With rVV10, we obtain for Ca₂TeI₂ (space group R3̄m) a minimum optical phonon frequency ω_min at the Γ point (imaginary modes negative) of 48.72 cm⁻¹.

With GGA-PBEsol, we obtain for Ag₂GaBO₄ (space group I4̄) (biaxial ε∥ = +1.5%, (001) plane) a cell volume per atom of 11.2 A^3/atom.

With SCAN, we obtain for ordered Ti₀.₅Zr₀.₅S₀.₅Se₁.₅ (space group P3m1) a calculated band gap of 0.00 eV.

With r²SCAN, we obtain for ordered In₀.₆₂₅Ga₀.₃₇₅Sb (space group R3m) (remark: metallic, and in good metals electrons carry most of the heat; the lattice part leaves out scattering by electrons, so may be too high) a minimum optical phonon frequency ω_min at the Γ point (imaginary modes negative) of 19.84 cm⁻¹, a mean phonon thermal conductivity κph at a temperature of 300 K of 10.02 W m-1 K-1, a phonon thermal conductivity perpendicular to the c-axis at 300 K of 10.88 W m-1 K-1, a κL along the c axis at 300 K of 8.296 W m-1 K-1 and a κl,avg (300 K, no isotope scattering) of 10.10 W m-1 K-1.

Calculations on Na₂TaBiO₆ (sodium tantalum bismuth oxide) (space group R3) with v2-sregTM yield an electron effective mass m* of 0.47 mₑ.

Calculations on ordered ZrTiSi₀.₇₅Ge₀.₂₅ (space group I4mm) with GGA-PBEsol yield a density of states within about 0.4 eV of the Fermi energy of 0.828 states/eV per atom, an ω_max(Γ) of the simulation cell of 354.4 cm⁻¹ and a ΔE_mix vs. P4/nmm ZrTiSi and P4/nmm ZrTiGe of 0.114 meV/atom.

Calculations on the Ta-Nb-Cd-Ag compound TaNb₅Cd₃Ag (space group Amm2) with r²SCAN yield an average distance between Nb and its 8 nearest neighbours of 2.869 Å.

With GGA-PBEsol, we obtain for Hf3TaBi2P2 (space group P3m1) an incompressibility of 128 GPa.

With r²SCAN, we obtain for ordered Mg₀.₅Zn₀.₅O (space group Pmmn) (under 4 GPa pressure) a mean phonon thermal conductivity κph at a temperature of 300 K of 16.06 W m-1 K-1 and a κl,avg (300 K, no isotope scattering) of 16.39 W m-1 K-1.

Calculations on BiInSe3 (space group R3m) with PET-OMAD-S+D3(BJ) (machine-learned potential) yield a cell volume per atom of 24.9 A^3/atom.

With SevenNet-0 (machine-learned potential), we obtain for LaNb2Ru3 (space group P4/mmm) (+2.4% biaxial strain in the (100) plane, other dimensions held) a ΔE vs. the undeformed cell of 21.03 meV/atom and a mean in-plane normal stress in the tension-positive convention of 7.293 GPa.

Calculations on CsNbO₃ (cesium niobium oxide) (space group P4mm) with GGA-PBEsol (remark: doubtful) yield a directionally averaged hole effective mass (harmonic mean) of 1.607 mₑ.

Calculations on HfS₂Br₂ (space group P1̄) with r²SCAN+D3(BJ) yield a directionally averaged hole effective mass (harmonic mean) of 1.713 mₑ.

Calculations on the Y-Ga compound YGa₃ (space group Pm3̄m) with PET-OMAD-S (machine-learned potential) yield a cell volume per atom of 18.6 A^3/atom.

With AM05, we obtain for the Co-Mn compound CoMn₇ (space group Fm3̄m) (cell parameters taken from CoNi₇) a total magnetic moment per atom of 0.07 μB per atom.

Calculations on Mn2AlGe (space group I4mm) (on the lattice of Mn2GaGe) with GGA-PBEsol (remark: without LO-TO splitting) yield a highest optical phonon frequency at Γ of 435 cm⁻¹.

Calculations on NaO₃ (sodium oxide) (space group P2₁) with r²SCAN (remark: doubtful: two programs disagree under PBEsol) yield a unit-cell parameter b of 4.092 Å, a shortest O–neighbor distance in the first coordination shell of 1.340 Å and a maximum first-shell O–neighbour separation r_max of 1.351 Å.

Calculations on ZrTiAg2Cu2In2 (space group P-4m2) with AM05 yield a density of states within about 0.2 eV of the Fermi energy of 0.466 states/eV per atom.

Calculations on Hf₂ZrTi₃N₆ (hafnium zirconium titanium nitride) (space group C2/m) with PET-MAD-S 1.6 (machine-learned potential) yield a cell volume per atom of 10.7 A^3/atom.

When unstrained SnSe2 (P-3m1) is measured, the volume is 25.74 Å³/atom (diffraction). Calculations on CdI2-type SnSe₂ (+2% uniaxial deformation along [0001]) with r²SCAN+D3(BJ) yield a cell volume per atom of 26.7 A^3/atom.

Calculations on VZnBr4 (space group C2/m) with PBEsol+SOC (remark: not the ground state) yield a total magnetic moment per atom of 0.50 μB per atom.

Measurements on SrGa4 (I4/mmm) find a volume of 21.22 Å³/atom (120 K, diffraction). Calculations on SrGa4 (space group Fmmm) with GGA-PBEsol yield a cell volume per atom of 20.5 A^3/atom.

With HSE12s, we obtain for PdNi₃Si₄ (palladium nickel silicide) (space group Amm2) a calculated band gap of 0.00 eV.

With GGA-PBEsol, we obtain for Pb₃Ge₅ (lead germanide) (space group Amm2) (biaxial ε∥ = +0.75%, (010) plane) a cell volume per atom of 29.5 A^3/atom.

Calculations on ordered Sr₀.₅Ca₀.₅Ag₂ (space group Cm) with HSE yield a calculated band gap of 0.00 eV.

Calculations on LiSe2 (space group P21/c) with WC yield a cell volume per atom of 23.0 A^3/atom.

Calculations on CuTi₂As₃ (copper titanium arsenide) (space group P4̄m2) with WC yield a formation energy per atom of -0.60 eV/atom.

With GGA-PBEsol, we obtain for LaCo₂SiAs (space group I4mm) an elastic constant C13 of 96.84 GPa, an elastic constant C33 of 162.6 GPa, an elastic constant C44 of 97.12 GPa, a largest single-site spin moment (m_max) of 0.614 μB, a νH of 0.258 and a polycrystalline longitudinal sound velocity of 5.495 km/s.

With r²SCAN, we obtain for CN (space group Pnnm) (-0.5% uniaxial deformation along [010]) a cell volume per atom of 6.1 A^3/atom.

Calculations on Mg3PBr3 (space group Pm-3m) with GGA-PBEsol yield a calculated band gap of 1.44 eV.

Calculations on LuCoH₆ (lutetium cobalt hydride) (space group R3̄m) with DD-RSH-CAM yield a calculated band gap of 3.01 eV.

Calculations on infinite-layer SrCuO₂ (space group P4/mmm) (+0.75% uniaxial deformation along [100]) with PET-OMAD-S (machine-learned potential) yield a minimum optical phonon frequency ω_min at the Γ point (imaginary modes negative) of 142.5 cm⁻¹.